1. MgCd3Zn2Se6 (space group Cm), -0.5% biaxial strain in the (001) plane: HSE06 calculated band gap 2.0 eV
2. rhombohedral Ba₆Cu₅O₁₅ (space group No. 155): HSE06 calculated band gap 0.0 eV
3. tetragonal Ta₂NbMo₅ (space group No. 139): HSE06 calculated band gap 0.0 eV
4. tetragonal Sr₆CSeCl₆ (space group No. 123): r2SCAN0 calculated band gap 0.6 eV
5. monoclinic Ba₂ZnAsBi (space group No. 11), -2% isotropic strain within the (010) plane: r2SCAN calculated band gap 0.5 eV
6. cubic FeIrPdGa (space group No. 216): HSE06 calculated band gap 0.0 eV
7. tetragonal VNi₃AlGa (space group No. 99): PBEsol calculated band gap 0.0 eV
8. hexagonal Ag₉InSn₂ (space group No. 187): WC calculated band gap 0.0 eV
9. monoclinic ordered Sn₀.₂₅Ge₀.₇₅Se₀.₇₅Te₀.₂₅ (space group No. 6), +2.4% isotropic strain within the (001) plane: GW (G₀W₀@PBE) calculated band gap 1.1 eV
10. HfGeSi2O8 (space group Pm): r2SCAN calculated band gap 2.6 eV
11. tetragonal K₂GeI₄ (space group No. 139): evGW0@r2SCAN calculated band gap 1.5 eV
12. tetragonal MoCu₄ (space group No. 87): r2SCAN calculated band gap 0.0 eV
13. cubic CaTiSe₃ (space group No. 221): PBEsol+DMFT calculated band gap 0.0 eV
14. rhombohedral CoPd₂PtTe₆ (space group No. 148), at p = 2 GPa: HSE06 calculated band gap 0.0 eV
15. FePS4 (space group C2/m): r2SCAN-L calculated band gap 0.0 eV
16. trigonal ordered Zr₁.₅Ti₀.₅CGa (space group No. 156), lattice fixed to that of Zr₃TiC₂Sn₂: PBEsol calculated band gap 0.0 eV
17. tetragonal FrCsPtH₂ (space group No. 107): HSE06 calculated band gap 2.1 eV
18. monoclinic Ag₂ZnSnSeTe₃ (space group No. 8): v2-sregTM calculated band gap 0.0 eV
19. Sn3Ge5S8 (space group Cm), Cm order with 12% unlike pairs: r2SCAN calculated band gap 0.0 eV
20. triclinic C₇H₉NO₂Se (space group No. 1), uniaxial [001] strain of +2.4%, laterally clamped: r2SCAN+D3(BJ) (remark: doubtful: a control may not isolate what it is meant to, or may not be quite as described) calculated band gap 4.4 eV
21. orthorhombic Y₅ZrZn₆ (space group No. 71): HSE06 calculated band gap 0.0 eV
22. hcp Co, parallel magnetic moments: PBEsol calculated band gap 0.0 eV [observed: Co (P63/mmc): band gap 0 eV (a metal, no gap)]
23. trigonal PbMn₂Cl₆ (space group No. 162), uniaxial strain ∥ [0001]: -1%: PBEsol+DMFT calculated band gap 4.3 eV
24. orthorhombic AlB₄P₄Sb (space group No. 44): r2SCAN calculated band gap 0.0 eV
25. tetragonal AlHf₂NbO₈ (space group No. 119), -2.4% (001) biaxial strain, out-of-plane dimension fixed: DD-RSH-CAM calculated band gap 5.3 eV
26. hexagonal UCuGa (space group No. 194): HSE06 calculated band gap 0.0 eV
27. α-PbO2-type GeO₂: r2SCANh calculated band gap 3.5 eV [observed: GeO2 (rutile, P42/mnm): band gap 4.68 eV (10 K, optical absorption)]
28. tetragonal NbAu (space group No. 123), +1% isotropic strain within the (001) plane: PBEsol+DMFT calculated band gap 0.0 eV
29. TiV2W (space group Immm): vdW-DF3-opt2 calculated band gap 0.0 eV
30. monoclinic Ga₃Al₃Sb₂PAs₃ (space group No. 8): optB88-vdW calculated band gap 0.9 eV
31. Pb2TiSnO6 (space group P4/mmm): vdW-DF-C09 calculated band gap 1.9 eV
32. orthorhombic Ir₂NiCuAl₄ (space group No. 38): vdW-DF3-opt1 calculated band gap 0.0 eV